Simulation summary

crystal  space group  case  method  remark  result  measured
2H-BaMnO3  P6_3/mmc  (0001) in-plane biaxial strain of -0.75%  PBEsol  -  volume 13.3 Å³/atom  unstrained BaMnO3 (P63/mmc): volume = 13.54 Å³/atom (diffraction)
Na2Li2OI2  I4/mmm  -  PBEsol  -  computed energy band gap 3.19 eV  -
ScNbSn4  I422  -  MACE-MPA-0 (machine-learned potential)  -  bulk modulus B0 61 GPa  -
LiAg2Ge  Fm-3m  -  PW91  -  volume 16.8 Å³/atom  volume = 15.82 Å³/atom (diffraction)
W4TaSi7  Amm2  at a pressure of 4 GPa  PET-MAD-S 1.6 (machine-learned potential)  -  volume 13.8 Å³/atom  -
Sc2TeSe  R-3m  -  PBEsol  -  volume 22.0 Å³/atom  -
Ti2CoNi3Si6  Amm2  +1% [001] uniaxial strain  PBE  -  volume 14.1 Å³/atom  -
HoV4FeSn7  Imm2  -  PBE  -  a-axis length 5.560 Å; lattice parameter b 9.741 Å; cell length c 9.435 Å  -
monoclinic CoGe  -  +1.5% shear deformation between [010] and [100]  MACE-MPA-0 (machine-learned potential)  -  strain energy 0.857 meV per atom; shearing stress (τ) 1.384 GPa  -
CsTlAs2F12  P-1  -  PBE  -  CBM effective mass 1.08 m0  -
8H-ZnS  P6_3mc  -0.75% [0001] uniaxial strain  Stillinger-Weber (force field)  -  strain energy 0.208 meV per atom; applied uniaxial stress (σ > 0 for tension) -0.526 GPa  -
Ba3Ti2SnO9  Cmmm  (001)-plane biaxial strain: +2%, cell clamped out of plane  PBE  doubtful  CBM effective mass 1.55 m0  -